Simulation summary

compound & space group & experiment & functional & result \\
\hline
PtNiFeTi & Pmmm & - & r2SCAN & formation energy -0.6 eV/atom \\
Au$_{4}$ZrMg & Cmmm & - & r2SCAN & bulk modulus 137 GPa \\
K3PuO4(OH)2·2H2O & P21/c & - & r2SCAN & nearest neighbours (O–H) 0.97 Å; nearest neighbours (Pu–O) 1.84 Å; nearest neighbours (K–O) 2.69 Å \\
SnCa$_{3}$H$_{2}$ & Cmcm & - & r2SCAN & mean Bader basin volume (Ca) 15.6 Å³; mean Bader basin volume (Sn) 62.0 Å³; mean Bader basin volume (H) 11.4 Å³ \\
CaPdAlSi2 & I-4m2 & - & r2SCAN & plasma frequency 4.59 eV; rms Fermi velocity 8.17 ×10⁵ m/s; resistivity times mean free path 19.7 ×10⁻¹⁶ Ω m²; lowest plasma frequency 4.01 eV; highest plasma frequency 4.86 eV; resistivity times mean free path along best axis 18.3 ×10⁻¹⁶ Ω m² \\
C$_{14}$H$_{15}$NO$_{2}$S & P$\bar{1}$ & - & r2SCAN+rVV10 & volume 9 Å³/atom \\
AuFr$_{2}$Cl$_{4}$ & P4/mmm & - & r2SCAN+rVV10 & mean spins with what they induce (Au) 1 μB \\
MgPt2Zn5 & Immm & - & r2SCAN & nearest neighbours (Pt–Zn) 2.47 Å; nearest neighbours (Mg–Pt) 2.62 Å \\
HoRh4B4 & P42/nmc & - & r2SCAN & colour CIELAB (L*) 77; colour CIELAB (a*) 3; colour CIELAB (b*) -1; colour CIELAB (C*) 3 \\
CaLaAu4Zn2 & P4/mmm & - & r2SCAN & electrons per atom (filled shells, Zn 3d) 10; band centre from the Fermi level (filled shells, Zn 3d) -7.45 eV \\
In$_{3}$Ag$_{8}$Sr$_{3}$ & Immm & - & r2SCAN & interband ε2 (3 eV) 4.5; interband ε2 (5 eV) 3.5 \\
La2YSe3 & Fddd & - & r2SCAN+rVV10 & mean Bader basin volume (La) 23.5 Å³; mean Bader basin volume (Y) 16.2 Å³; mean Bader basin volume (Se) 32.0 Å³ \\
Bi$_{2}$Mg$_{4}$RbSb & P4/mmm & - & r2SCAN shifted to the HSE06 gap with spin–orbit coupling & refractive index at 589 nm (across c) 3.91; refractive index at 589 nm (along c) 4.05 \\
Al$_{3}$Ga$_{2}$La$_{3}$ & Cmcm & - & r2SCAN & absorption of a small sphere in water (400 to 700 nm) 16 μm²/μm³; absorption of a small sphere in water (700 to 1350 nm) 5.6 μm²/μm³ \\
Rh$_{2}$CoSc$_{3}$ & P4/mmm & - & r2SCAN & resistivity times mean free path along worst axis 20.7 ×10⁻¹⁶ Ω m²; spin polarisation of current 14 % \\
CuCoY$_{2}$ & Amm2 & - & r2SCAN & bulk modulus 67 GPa \\
ZnPdSc & I4mm & - & r2SCAN & reflectance (450 nm) 39 %; reflectance (550 nm) 47 %; reflectance (633 nm) 45 %; reflectance (650 nm) 45 % \\
CdCs$_{2}$F$_{4}$ & I4/mmm & - & r2SCAN & hole mass (in the ab plane) 1.7 m_e \\
NbRbCs$_{2}$Te$_{4}$ & I$\bar{4}$2m & - & r2SCAN+rVV10 & electron mass (in the ab plane) 0.86 m_e; electron mass (along c) 1.2 m_e \\
BaAlBi2 & Cmcm & - & r2SCAN+rVV10 & volume 34 Å³/atom \\
ZrPd4Au7 & P-1 & - & r2SCAN & mean Bader basin volume (Zr) 12.4 Å³; mean Bader basin volume (Pd) 16.0 Å³; mean Bader basin volume (Au) 17.9 Å³ \\
TiP$_{2}$S$_{6}$ & R3 & TiP2S6 (Fdd2): volume 24.13 Å³/atom (diffraction) & r2SCAN+rVV10 & volume 22 Å³/atom \\
BiCa$_{3}$Te$_{4}$ & I4/mmm & - & r2SCAN+rVV10 & electrons per atom (filled shells, Bi 6s) 2.0; band centre from the Fermi level (filled shells, Bi 6s) -11.69 eV; electrons per atom (filled shells, Bi 6p) 2.9; electrons per atom (filled shells, Te 5s) 1.8; band centre from the Fermi level (filled shells, Te 5s) -12.05 eV; electrons per atom (filled shells, Te 5p) 5.1 \\
Ni$_{12}$Gd$_{2}$P$_{7}$ & P$\bar{6}$ & - & r2SCAN & volume 12 Å³/atom \\
SrMg4Ni & Pmma & - & r2SCAN & electrons per atom (filled shells, Ni 3d) 9.2; band centre from the Fermi level (filled shells, Ni 3d) -1.43 eV \\
NiFe$_{15}$ & Pm$\bar{3}$m & - & r2SCAN & theoretical band gap 0.0 eV \\
C$_{9}$H$_{14}$O$_{2}$ & P2$_{1}$ & - & r2SCAN+rVV10 & gap slope with pressure -22.7 meV/GPa; theoretical gap slope with log volume 0.25 eV; theoretical least direct gap slope with log volume 0.19 eV; hydrostatic bulk modulus 10.9 GPa \\
Pa$_{2}$SCl$_{8}$ & C2/m & - & r2SCAN with spin–orbit coupling & valence spin splitting 0.00 meV; valence spin splitting coefficient α 0.00 eV Å; conduction spin splitting 0.00 meV; conduction spin splitting coefficient α 0.00 eV Å \\
K2Ni(CO3)(PO4) & P21/m & - & r2SCAN+U & hole mass (along b) 5.9 m_e; hole mass (along a) 23 m_e \\
Al$_{4}$RhCeSi$_{2}$ & P4/mmm & - & r2SCAN & resistivity times mean free path along worst axis 41.9 ×10⁻¹⁶ Ω m² \\
NaLi2Mn(CO3)(PO4) & P-1 & - & r2SCAN+U shifted to the HSE06 gap & onset of direct absorption at 1 per μm 6.13 eV; theoretical onset above band gap 0.79 eV; onset of direct absorption at 10 per μm 7.24 eV; direct absorption at 589 nm 0.00 per μm; efficiency of an ideal solar cell 0.5 μm thick by direct absorption 0.0 % \\
AuPd$_{5}$Y$_{2}$ & I4/mmm & - & r2SCAN & mean Bader basin volume (Y) 13.2 Å³; mean Bader basin volume (Pd) 18.5 Å³; mean Bader basin volume (Au) 20.6 Å³ \\